Simulation summary

Calculations on Sc4Zn2SeS in C2/m (2/2 SL) with DFT (r2SCAN) yield a density of 4.551 g/cm³, a mean distance to the nearest neighbour of 2.602 Å, a lattice constant a of 21.09 Å, a lattice constant b of 3.751 Å, a lattice constant c of 7.778 Å and a β of the conventional cell of 90.17 °.

Calculations on Sc2TaNbN4 in P3m1 (3/3 SL) with DFT (r2SCAN) yield a density of 7.974 g/cm³, a mean distance to the nearest neighbour of 2.192 Å, a lattice constant a of 3.052 Å, a lattice constant c of 32.51 Å, a mean distance from Nb to its 6 nearest neighbours of 2.223 Å and a mean distance from Ta to its 6 nearest neighbours of 2.218 Å.

Calculations on Ta2NiRh in P2/m (4/4 SL) with DFT (r2SCAN) yield a density of 14.54 g/cm³, a mean distance to the nearest neighbour of 2.667 Å, a lattice constant a of 4.760 Å, a lattice constant b of 2.792 Å, a lattice constant c of 17.99 Å and a β of the conventional cell of 90.04 °.

With DFT-PBEsol, we obtain for CsKRuI6 in R-3m (2 + 2 superlattice) a density of 5.096 g/cm³, a mean distance to the nearest neighbour of 2.946 Å, a lattice constant a of 7.818 Å, a lattice constant c of 38.21 Å, a mean distance from K to its 12 nearest neighbours of 3.894 Å and a mean distance from Cs to its 12 nearest neighbours of 3.920 Å.

Calculations on LaZrScSi in Amm2 (1/1 SL) with DFT (r2SCAN) yield a density of 5.041 g/cm³, a mean distance to the nearest neighbour of 2.980 Å, a lattice constant a of 4.419 Å, a lattice constant b of 4.395 Å, a lattice constant c of 20.57 Å and a mean distance from Zr to its 10 nearest neighbours of 3.107 Å.

With r²SCAN+rVV10, we obtain for MnPtSe2S2 in P2_1/m (2/2 SL) a density of 6.500 g/cm³, a mean distance to the nearest neighbour of 2.415 Å, a lattice constant a of 6.125 Å, a lattice constant b of 3.558 Å, a lattice constant c of 11.07 Å and a β of the conventional cell of 90.39 °.

With DFT (r2SCAN), we obtain for Lu2SbAs in R-3m a density of 8.963 g/cm³, a mean distance to the nearest neighbour of 2.903 Å, a lattice constant a of 4.135 Å, a lattice constant c of 20.52 Å and a mean distance from As to its 6 nearest neighbours of 2.867 Å.

With DFT-PBEsol, we obtain for SnGeO4 in I-4m2 (1/1 SL) a density of 5.804 g/cm³, a mean distance to the nearest neighbour of 1.925 Å, a lattice constant a of 3.876 Å, a lattice constant c of 9.725 Å, a mean distance from Sn to its 6 nearest neighbours of 2.042 Å and a mean distance from Ge to its 6 nearest neighbours of 1.934 Å.

Calculations on Heusler Co2FeGa with DFT-PBEsol yield a density of 9.044 g/cm³, a mean distance to the nearest neighbour of 2.439 Å, a lattice constant a of 5.634 Å and a mean distance from Ga to its 8 nearest neighbours of 2.439 Å. Experiment gives it a = 5.737 Å (diffraction).

With DFT (r2SCAN), we obtain for Na2TiAlTe4 in P-3m1 (2 + 2 superlattice) a density of 4.874 g/cm³, a mean distance to the nearest neighbour of 2.921 Å, a lattice constant a of 4.072 Å, a lattice constant c of 29.95 Å, a mean distance from Ti to its 6 nearest neighbours of 2.848 Å and a mean distance from Al to its 6 nearest neighbours of 2.816 Å.

With DFT (r2SCAN), we obtain for CoCuPtAl2 in Pmn2_1 (2/2 SL) a density of 9.453 g/cm³, a mean distance to the nearest neighbour of 2.464 Å, a lattice constant a of 2.782 Å, a lattice constant b of 7.075 Å, a lattice constant c of 13.26 Å and a mean distance from Cu to its 12 nearest neighbours of 2.653 Å.

With DFT (r2SCAN), we obtain for SrMg2InO in P4/mmm a density of 4.313 g/cm³, a mean distance to the nearest neighbour of 2.502 Å, a lattice constant a of 4.537 Å, a lattice constant c of 4.994 Å and a mean distance from Sr to its 2 nearest neighbours of 2.497 Å.

Calculations on Pd4AgAuSn2 in P4/mmm (1 + 1 superlattice) with DFT (r2SCAN) yield a density of 11.94 g/cm³, a mean distance to the nearest neighbour of 2.795 Å, a lattice constant a of 4.543 Å, a lattice constant c of 6.523 Å, a mean distance from Au to its 8 nearest neighbours of 2.799 Å and a mean distance from Ag to its 8 nearest neighbours of 2.794 Å.

With DFT (r2SCAN), we obtain for BaSrCd2Sb4 in P4mm (3/3 SL) a density of 6.204 g/cm³, a mean distance to the nearest neighbour of 3.158 Å, a lattice constant a of 4.551 Å, a lattice constant c of 36.33 Å, a mean distance from Ba to its 12 nearest neighbours of 3.773 Å and a mean distance from Sr to its 12 nearest neighbours of 3.646 Å.

Calculations on CsKAgF5 in Pmmm (1/1 SL) with DFT (r2SCAN) yield a density of 3.902 g/cm³, a mean distance to the nearest neighbour of 2.280 Å, a lattice constant a of 4.351 Å, a lattice constant b of 5.741 Å, a lattice constant c of 6.386 Å and a mean distance from Cs to its 10 nearest neighbours of 3.171 Å.

With DFT (r2SCAN), we obtain for Ta4ReWMnCr in Pmm2 (1 + 1 superlattice) a density of 16.06 g/cm³, a mean distance to the nearest neighbour of 2.671 Å, a lattice constant a of 3.142 Å, a lattice constant b of 4.460 Å and a lattice constant c of 8.859 Å.

With DFT (r2SCAN), we obtain for Nb2Cd3Ir3 in R-3m (1/1 SL) a density of 13.61 g/cm³, a mean distance to the nearest neighbour of 2.865 Å, a lattice constant a of 5.763 Å, a lattice constant c of 13.99 Å, a mean distance from Ir to its 12 nearest neighbours of 2.873 Å and a mean distance from Cd to its 12 nearest neighbours of 2.873 Å.

Calculations on Ba3Ca3S5 in Cm (1/1 SL) with DFT (r2SCAN) yield a density of 3.438 g/cm³, a mean distance to the nearest neighbour of 2.956 Å, a lattice constant a of 7.407 Å, a lattice constant b of 12.83 Å, a lattice constant c of 7.461 Å and a β of the conventional cell of 109.3 °.

With DFT (r2SCAN), we obtain for Mo4Rh2CoNi in P2_1/m (2/2 SL) a density of 10.72 g/cm³, a mean distance to the nearest neighbour of 2.637 Å, a lattice constant a of 4.738 Å, a lattice constant b of 5.331 Å, a lattice constant c of 8.674 Å and a β of the conventional cell of 90.03 °.

With DFT-PBEsol, we obtain for bromargyrite (silver(I) bromide) a density of 6.831 g/cm³, a mean distance to the nearest neighbour of 2.837 Å, a lattice constant a of 5.673 Å and a mean distance from Ag to its 6 nearest neighbours of 2.837 Å. Experiment gives it a density of 6.44 g/cm³ (cubic) and a = 5.774 Å (fcc).

With DFT (r2SCAN), we obtain for SrCuSi2 in Cmcm a density of 4.495 g/cm³, a mean distance to the nearest neighbour of 2.601 Å, a lattice constant a of 4.327 Å, a lattice constant b of 17.58 Å, a lattice constant c of 4.029 Å and a mean distance from Sr to its 15 nearest neighbours of 3.276 Å.

With hybrid DFT (HSE06), we obtain for Ag2AlGaS4 in P3m1 (1/1 SL) a density of 4.896 g/cm³, a mean distance to the nearest neighbour of 2.429 Å, a lattice constant a of 3.547 Å, a lattice constant c of 13.71 Å, a mean distance from Al to its 6 nearest neighbours of 2.429 Å and a mean distance from Ga to its 6 nearest neighbours of 2.455 Å.

Calculations on In2Al2N3As in P3m1 with DFT (r2SCAN) yield a density of 5.296 g/cm³, a mean distance to the nearest neighbour of 2.027 Å, a lattice constant a of 3.534 Å, a lattice constant c of 11.61 Å and a mean distance from Al to its nearest neighbour of 1.861 Å.

With DFT (r2SCAN), we obtain for Sr2Cu2AlGaN2 in P2_1/m (2/2 SL) a density of 5.162 g/cm³, a mean distance to the nearest neighbour of 2.183 Å, a lattice constant a of 7.541 Å, a lattice constant b of 3.770 Å, a lattice constant c of 9.664 Å and a β of the conventional cell of 90.07 °.

With DFT (r2SCAN), we obtain for K4Sn2Ge2As2SbP in Pm (2/2 SL) a density of 3.853 g/cm³, a mean distance to the nearest neighbour of 2.861 Å, a lattice constant a of 7.034 Å, a lattice constant b of 4.074 Å, a lattice constant c of 25.32 Å and a β of the conventional cell of 90.13 °.

Calculations on ZrVTe4 in P-3m1 (1 + 1 superlattice) with r²SCAN+D3(BJ) yield a density of 6.473 g/cm³, a mean distance to the nearest neighbour of 2.809 Å, a lattice constant a of 3.850 Å, a lattice constant c of 13.04 Å, a mean distance from Zr to its 6 nearest neighbours of 2.882 Å and a mean distance from V to its 6 nearest neighbours of 2.736 Å.

Calculations on americium(III) oxybromide in P4/nmm with DFT-PBEsol yield a density of 9.270 g/cm³, a mean distance to the nearest neighbour of 2.575 Å, a lattice constant a of 3.881 Å, a lattice constant c of 8.064 Å and a mean distance from Br to its 13 nearest neighbours of 3.458 Å. Experimentally, AmOBr (P4/nmm) has a = 3.982, c = 7.644 Å (diffraction).

Calculations on Ca2Pd4SnGeSi2 in P4mm (2/2 SL) with DFT (r2SCAN) yield a density of 6.600 g/cm³, a mean distance to the nearest neighbour of 2.610 Å, a lattice constant a of 4.308 Å, a lattice constant c of 20.43 Å, a mean distance from Ge to its 5 nearest neighbours of 2.516 Å and a mean distance from Sn to its 5 nearest neighbours of 2.659 Å.

Calculations on Ta2NiIrP2 in P2_1/m (4/4 SL) with DFT (r2SCAN) yield a density of 13.70 g/cm³, a mean distance to the nearest neighbour of 2.387 Å, a lattice constant a of 7.126 Å, a lattice constant b of 3.664 Å, a lattice constant c of 12.53 Å and a β of the conventional cell of 90.18 °.

With DFT-PBEsol, we obtain for MnCoPt2 in P4/mmm (remark: not the ground state) a density of 15.77 g/cm³, a mean distance to the nearest neighbour of 2.646 Å, a lattice constant a of 3.790 Å, a lattice constant c of 3.694 Å and a mean distance from Co to its 12 nearest neighbours of 2.657 Å.

With DFT (r2SCAN), we obtain for Ti2In in Cmcm a density of 6.324 g/cm³, a mean distance to the nearest neighbour of 2.879 Å, a lattice constant a of 3.918 Å, a lattice constant b of 13.38 Å, a lattice constant c of 4.218 Å and a mean distance from In to its 10 nearest neighbours of 2.948 Å.

With DFT (r2SCAN), we obtain for SnPbTe2 in P-6m2 (2/2 SL) a density of 7.046 g/cm³, a mean distance to the nearest neighbour of 3.239 Å, a lattice constant a of 4.475 Å, a lattice constant c of 15.79 Å, a mean distance from Pb to its 6 nearest neighbours of 3.280 Å and a mean distance from Sn to its 6 nearest neighbours of 3.223 Å.